Simulation summary

Within DFT-r2SCAN, the (100) surface of YScInN3 (C2/m) (9.8 Å film) is found to have a valence band maximum below the vacuum level of 3.32 eV.
Within LAK, the (10-10) surface plane of wurtzite ZnS (P63mc) (13.3 Å thick film) is found to have a valence band maximum below the vacuum level of 6.40 eV. Experimentally, ZnS (phase not stated) has an ionisation energy of 7.5 eV.
Within HSE06@PBE, the (11-20) surface plane of Ga2S3 (R-3) (12.4 Å thick film) (remark: doubtful: the cells may differ in a second way, such as a distortion that only some of them made, so their differences needn't come from the stated change) is found to have a valence band maximum below the vacuum level of 7.01 eV.
The (10-10) surface plane of ordered CuIn0.5Al0.5O2 (P-3m1) (13.3 Å thick film) was studied in PBE+D3(BJ), where its valence band maximum below the vacuum level equals 4.86 eV.
A 2D sheet of MoSSe (C2/m) (1 layer thick) was studied in r2SCAN+rVV10, where its valence band maximum below the vacuum level equals 5.77 eV.
Within DFT (LDA), the (100) surface of Al2SeS (Pmn21) (7.5 Å film) is found to have a valence band maximum below the vacuum level of 6.10 eV.
The (11-20) surface of Ag2LiCl2Br (P3m1) (3.8 Å film) was studied in PBE+D3, where its valence band maximum below the vacuum level equals 6.24 eV.
The (11-20) surface plane of Al2NP (P3m1) (6.9 Å thick film) was studied in vdW-DF-C09, where its valence band maximum below the vacuum level equals 5.17 eV.
The (11-20) surface plane of ordered AlP0.2As0.8 (R3m) (6.0 Å thick film) was studied in DFT-PBEsol, where its valence band maximum below the vacuum level equals 5.42 eV.
The (001) surface plane of ordered Ge0.25Si0.75 (C2/m) (slab thickness 6.7 Å, H-passivated) was studied in DFT-r2SCAN, where its valence band maximum below the vacuum level equals 5.34 eV.
A sheet of Hf2Zr2Se3S5 was studied in DFT-HSE06, where its valence band maximum below the vacuum level equals 6.54 eV.
A 2D sheet of Hf3S5Te was studied in RPBE (remark: doubtful), where its valence band maximum below the vacuum level equals 5.00 eV.
The (11-20) surface of NaGeN (P63mc) (9.3 Å film) was studied in PBE+D3, where its valence band maximum below the vacuum level equals 2.87 eV.
The (11-20) surface plane of AlLuO3 (R3c) (10.5 Å thick film) was studied in PBE+D4, where its valence band maximum below the vacuum level equals 6.19 eV.
A 2D sheet of MoW2Te3Se3 was studied in DFT-r2SCAN (remark: doubtful), where its valence band maximum below the vacuum level equals 5.23 eV.
The (110) surface plane of ZB InP (6.2 Å thick film) was studied in DFT-r2SCAN, where its valence band maximum below the vacuum level equals 5.40 eV. In the lab, it shows an ionisation energy of 5.69 eV (zincblende, (110) face, 300 K, photoemission).
Within HSE06@PBE, the (010) surface plane of TlAgTe (Pnma) (7.4 Å thick film) is found to have a valence band maximum below the vacuum level of 5.12 eV.
Within DFT-PBE, the (001) surface plane of cotunnite-type CaF2 (13.9 Å thick film) is found to have a valence band maximum below the vacuum level of 7.62 eV. In experiments on CaF2 (Fm-3m), the ionisation energy is 11.96 eV (printed as work function, counted from valence band top).
A 2D sheet of β-GaSe (P63/mmc) (4 layers thick) was studied in DFT (LDA), where its valence band maximum below the vacuum level equals 5.41 eV. When GaSe (P-6m2) is measured, the ionisation energy is 5.4 eV (ultraviolet photoemission in ultrahigh vacuum).
Within HSE06@PBE, the (010) surface plane of ZrGeO4 (Cmmm) (13.4 Å thick film) is found to have a valence band maximum below the vacuum level of 8.72 eV.
Within DFT-PBE, the (001) surface plane of scheelite-type MoCaO4 (5.7 Å thick film) is found to have a valence band maximum below the vacuum level of 7.11 eV.
Within HSE06@PBE, the (110) surface plane of SnSSe (Imma) (8.0 Å thick film) is found to have a valence band maximum below the vacuum level of 6.38 eV.
The (11-20) surface plane of Al2O3 (R3m) (10.6 Å thick film) was studied in DFT-PBE, where its valence band maximum below the vacuum level equals 6.69 eV.
The (11-20) surface plane of AlBN2 (R3m) (8.6 Å thick film) was studied in DFT-PBE, where its valence band maximum below the vacuum level equals 5.03 eV.
Within DFT-PBE, the (11-20) surface of Cd2AsBr (P3m1) (4.5 Å film) is found to have a valence band maximum below the vacuum level of 5.51 eV.
Within DFT-r2SCAN, the (101) surface plane of rutile GeO2 (P42/mnm) (9.7 Å thick film) is found to have a valence band maximum below the vacuum level of 7.67 eV.
Within PBE+D3(BJ), a 2D sheet of Pt2SnSe6 (C2/m) (1 layer thick) is found to have a valence band maximum below the vacuum level of 5.41 eV.
Within DFT-PBE, the (11-20) surface plane of ordered In0.5Al0.5P0.5Sb0.5 (P3m1) (8.6 Å thick film) is found to have a valence band maximum below the vacuum level of 5.12 eV.
Within HSE06@PBE, the (100) surface of SnSiO4 (Pmn21) (4.4 Å film) is found to have a valence band maximum below the vacuum level of 8.16 eV.
Within PBE+D3(BJ), a 2D sheet of SbBr3 (C2/m) (1 layer thick) is found to have a valence band maximum below the vacuum level of 6.66 eV.
The (110) surface plane of CsCl-type CsBr (9.0 Å thick film) was studied in DFT-PBEsol, where its valence band maximum below the vacuum level equals 5.20 eV. In the lab, CsBr (Pm-3m) shows an ionisation energy of 7.29 eV (photoelectric threshold).
A 2D sheet of ordered Sn0.5Ge0.5S2 (P2/m) (2 layers thick) was studied in r2SCAN+rVV10, where its valence band maximum below the vacuum level equals 6.76 eV.